- LaScN2 (space group R-3m): DFT (r2SCAN) volume 14.8 Å³/atom
- Nb5MoTe4 (space group Cmmm): r2SCAN+rVV10 volume 22.3 Å³/atom
- B29C14N29 (space group Cm): r2SCAN+rVV10 volume 8.8 Å³/atom
- NaMg7GeV15O32 (space group P1): r2SCAN+U volume 10.8 Å³/atom
- TlInSe2 (space group P63/mmc): r2SCAN+rVV10 volume 26.6 Å³/atom; vs experiment: TlInSe2 (I4/mcm): volume 27.90 Å³/atom (diffraction)
- BaPd7ClF15 (space group R3): r2SCAN0 volume 13.9 Å³/atom
- Sc7RhO12 (space group C2/c): hybrid DFT (HSE06) volume 11.7 Å³/atom
- Al3SbP2 (space group Cmc2_1): r2SCAN+rVV10 volume 22.9 Å³/atom